Calculations on orthorhombic LaIrO$_{3}$ in Pnma, No. 62 with strained cells' levels (r2SCAN, without spin-orbit coupling) yield an electrons' deformation potential of 5.5 eV. Calculations on the (001) surface of layered perovskite Sr2RuO4 in I4/mmm with DFT-r2SCAN yield a surface energy of 0.79 J/m². With DFT-r2SCAN, we obtain for tetragonal ordered Hf$_{0.8}$Zr$_{0.2}$N in I4/m, No. 87 a bulk modulus of 279 GPa. Calculations on orthorhombic Lu(SeO$_{3}$)Cl in Pnma, No. 62 with DFT-r2SCAN yield an electronic permittivity by r2SCAN of 3.27. With DFT-PBEsol, we obtain for hexagonal NaCd$_{2}$ in P6/mmm, No. 191 a shear modulus of 17 GPa and a Young's modulus of 43 GPa. With DFT-r2SCAN, we obtain for the (11$\bar{2}$2) facet of hexagonal Nb$_{2}$PdAl$_{3}$ in P6$_{3}$/mmc, No. 194 a work function of 4.34 eV. Calculations on the (100) facet of orthorhombic MnGaAl in Amm2, No. 38 with DFT-r2SCAN yield a surface energy of 1.40 J/m². With Boltzmann equation in r2SCAN+U, we obtain for trigonal Mg$_{2}$VO$_{3}$ in P$\bar{3}$m1, No. 164 a share of the lattice thermal conductivity that is tunnelling between modes at 300 K by the Boltzmann equation in r2SCAN+U of 0.73 % and a mean width of the phonons, as a share of their frequency, in r2SCAN+U at 300 K of 0.6 %. With r2SCAN+rVV10, we obtain for orthorhombic TiSnO$_{4}$ in Cmm2, No. 35 a density of 5.69 g/cm³, an energy above competing phases of 22 meV/atom and a cohesive energy of 5.94 eV/atom. With r2SCAN+U, we obtain for monoclinic Mn$_{2}$Sn$_{3}$O$_{8}$ in C2/m, No. 12 (remark: without scattering by spins) a lattice thermal conductivity along a at 300 K by the Boltzmann equation in r2SCAN+U of 7.47 W/(m K), a lattice thermal conductivity along b at 300 K by the Boltzmann equation in r2SCAN+U of 10.64 W/(m K), a lattice thermal conductivity along c at 300 K by the Boltzmann equation in r2SCAN+U of 14.29 W/(m K), a lattice thermal conductivity in its best direction at 300 K by the Boltzmann equation in r2SCAN+U of 14.37 W/(m K) and a mean lattice thermal conductivity with one isotope of each element at 300 K by the Boltzmann equation in r2SCAN+U of 10.92 W/(m K). With DFT-r2SCAN, we obtain for the (010) facet of orthorhombic Ba$_{2}$Pd$_{3}$ in Cmce, No. 64 a surface energy of 0.59 J/m². With DFT-r2SCAN, we obtain for tetragonal Zn$_{2}$SnGeP$_{4}$ in I$\bar{4}$, No. 82 a shear modulus of 49 GPa and a Young's modulus of 121 GPa. Calculations on monoclinic Pd$_{3}$Te$_{4}$ in C2/m, No. 12 with DFT-r2SCAN yield a net magnetic moment of 0.00 μB per atom. With DFT-r2SCAN, we obtain for TiGaSi in Cmcm a density of 5.40 g/cm³, an energy above competing phases of 26 meV/atom, a cohesive energy of 4.57 eV/atom and a states at Fermi level of 0.50 per eV per atom. Calculations on rhombohedral Ba$_{3}$Sc$_{4}$O$_{9}$ in R$\bar{3}$, No. 148 with DFT-r2SCAN yield a formation energy of -3.52 eV per atom. With r2SCAN+rVV10, we obtain for tetragonal Si$_{3}$As$_{4}$ in I$\bar{4}$2m, No. 121 a density of 4.23 g/cm³, an energy above competing phases of 53 meV/atom and a cohesive energy of 3.87 eV/atom. With DFT-HSE06, we obtain for double perovskite Sr$_{2}$ZnMoO$_{6}$ in I4/m, No. 87 a calculated band gap of 3.65 eV. Measurements on it find a band gap of 2.7 eV (powder, diffuse reflectance). Calculations on LaNi2Zn5 in Immm with DFT-r2SCAN yield a density of 7.45 g/cm³, an energy above competing phases of 54 meV/atom, a cohesive energy of 2.86 eV/atom and a states at Fermi level of 0.52 per eV per atom. Calculations on the (01$\bar{1}$) facet of triclinic Hg$_{8}$Pb$_{3}$ in P$\bar{1}$, No. 2 with DFT-r2SCAN yield a surface energy of 0.31 J/m². With a model fitted to full electron-phonon transport (PBEsol, on bands fitted to HSE06's), we obtain for monoclinic Be$_{2}$Si$_{2}$As$_{3}$P in C2, No. 5 a best power factor with electrons, as a mean over directions, by a model fitted to full matrix elements of 25 μW/(cm K²). Calculations on the (301) surface of YPt2Zn4 in P42/mnm with DFT-r2SCAN yield a surface energy of 1.30 J/m². Calculations on tetragonal KAgSe in P4/nmm, No. 129 with DFT-HSE06 yield a calculated band gap of 1.43 eV. Calculations on 1T-NbTe$_{2}$ in P$\bar{3}$m1, No. 164 with vdW-DF-cx yield a formation energy of -0.43 eV per atom. Calculations on the (101) facet of orthorhombic Tl$_{2}$SnO$_{3}$ in Pnma, No. 62 with DFT-r2SCAN yield an ionization potential of 4.69 eV.